First-principles data

Compound  Symmetry  Method  Remark  Result  experimental value
Li2ReBr6  C2/m  r²SCAN+rVV10  -  largest atomic moment 1.98 μB; magnetisation 0.00 T; lead of parallel spins over the best other order -12 meV per magnetic atom  -
Zr15MnSi16  C2  LDA  -  largest atomic moment 2.66 μB; magnetisation 0.06 T; size of the spin polarisation at Fermi level 13 %; lead of parallel spins over the best other order 10 meV per magnetic atom  -
TiV<sub>3</sub>O<sub>6</sub>  R3  r2SCAN  the magnetic order is undecided  largest atomic moment 1.60 μB; magnetisation 0.00 T  -
Li3WO4  P2/c  r2SCAN  the magnetic order is undecided  largest atomic moment 0.34 μB; magnetisation 0.00 T; lead of parallel spins over the best other order -5 meV per magnetic atom  -
In<sub>32</sub>RhS<sub>31</sub>  P1  r2SCAN  the magnetic order is undecided  largest atomic moment 0.54 μB; magnetisation 0.01 T; lead of parallel spins over the best other order 0.0 meV per magnetic atom  -
Zr2TiN  P63/mmc  r2SCAN  the magnetic order is undecided  largest atomic moment 0.22 μB; magnetisation 0.00 T; size of the spin polarisation at Fermi level 0.00 %; lead of parallel spins over the best other order -1 meV per magnetic atom  -
orthorhombic LaMnO<sub>3</sub>  -  r2SCAN  -  largest atomic moment 3.39 μB; magnetisation 0.78 T; size of the spin polarisation at Fermi level 100 %; lead of parallel spins over the best other order 30 meV per magnetic atom  ordered moment 3.87 μB (orthorhombic perovskite, powder, for Mn, earlier experiment)
Hf<sub>4</sub>Co<sub>2</sub>In<sub>3</sub>Ga<sub>2</sub>  C2/m  r2SCAN  -  largest atomic moment 1.22 μB; magnetisation 0.00 T; size of the spin polarisation at Fermi level 0.00 %; lead of parallel spins over the best other order -21 meV per magnetic atom  -
Ac<sub>2</sub>InTe  Cmcm  r²SCAN+rVV10  -  largest atomic moment 0.08 μB; magnetisation 0.00 T; size of the spin polarisation at Fermi level 0.00 %; lead of parallel spins over the best other order -6 meV per magnetic atom  -
Sr<sub>7</sub>Cu<sub>16</sub>MnO<sub>24</sub>  C2  r²SCAN+U  the magnetic order is undecided  largest atomic moment 4.30 μB; magnetisation 0.09 T; lead of parallel spins over the best other order -150.7 meV per magnetic atom  -
Zr<sub>2</sub>VAl<sub>3</sub>  R-3m  r²SCAN-L  -  largest atomic moment 1.77 μB; magnetisation 0.00 T; size of the spin polarisation at Fermi level 0.00 %; lead of parallel spins over the best other order -165 meV per magnetic atom  -
Ra<sub>2</sub>CaOsO<sub>6</sub>  Fm-3m  r2SCAN  -  largest atomic moment 0.86 μB; magnetisation 0.00 T; size of the spin polarisation at Fermi level 0.00 %; lead of parallel spins over the best other order -8 meV per magnetic atom  -
ZnNiGeO<sub>4</sub>  Pnma  HSE06  -  largest atomic moment 1.72 μB; magnetisation 0.00 T; lead of parallel spins over the best other order -13 meV per magnetic atom  -
YCo<sub>12</sub>B<sub>6</sub>  R-3m  r2SCAN  -  largest atomic moment 1.35 μB; magnetisation 0.60 T; size of the spin polarisation at Fermi level 29 %; lead of parallel spins over the best other order 5 meV per magnetic atom  ordered moment 0.44 μB (for Co, mean over Co sites), saturation moment per atom 0.2837 μB (magnetization)
Cu<sub>2</sub>MnSiTe<sub>4</sub>  I-42m  r²SCAN+rVV10  -  largest atomic moment 4.34 μB; magnetisation 0.00 T; lead of parallel spins over the best other order -9 meV per magnetic atom  -
CsW2O6  Fd-3m  PBEsol  -  largest atomic moment 0.20 μB; magnetisation 0.08 T; size of the spin polarisation at Fermi level 91 %; lead of parallel spins over the best other order 13 meV per magnetic atom  -
Eu<sub>4</sub>Sb<sub>2</sub>O  I4/mmm  r²SCAN+rVV10  -  largest atomic moment 6.81 μB; magnetisation 1.67 T; size of the spin polarisation at Fermi level 99 %; lead of parallel spins over the best other order 6 meV per magnetic atom  -
Ba<sub>7</sub>Cu<sub>24</sub>MgO<sub>32</sub>  Cm  r²SCAN+U  -  largest atomic moment 0.63 μB; magnetisation 0.00 T  -
Ti<sub>4</sub>InC<sub>2</sub>  Cmcm  r2SCAN  the magnetic order is undecided  largest atomic moment 0.22 μB; magnetisation 0.00 T; size of the spin polarisation at Fermi level 0.00 %; lead of parallel spins over the best other order -2 meV per magnetic atom  -
SrMgFe2Ti2(PO4)6  R3  r²SCAN+U  -  largest atomic moment 4.04 μB; magnetisation 0.00 T; lead of parallel spins over the best other order -18 meV per magnetic atom  -
NaNi<sub>3</sub>O<sub>6</sub>  C2/m  r2SCAN  the magnetic order is undecided  largest atomic moment 0.81 μB; magnetisation 0.00 T; lead of parallel spins over the best other order -1 meV per magnetic atom  -
Nd<sub>3</sub>FeO<sub>6</sub>  Cmc2<sub>1</sub>  r2SCAN  4f moments left out; the magnetic order is undecided  largest atomic moment 3.63 μB; magnetisation 0.39 T; lead of parallel spins over the best other order 1 meV per magnetic atom  -
Cs2MnS2  Ibam  r2SCAN  -  largest atomic moment 4.11 μB; magnetisation 0.00 T; lead of parallel spins over the best other order -148 meV per magnetic atom  -
ZnMnSi2O6  C2/c  r²SCAN+U  -  largest atomic moment 4.23 μB; magnetisation 0.00 T; lead of parallel spins over the best other order -1 meV per magnetic atom  -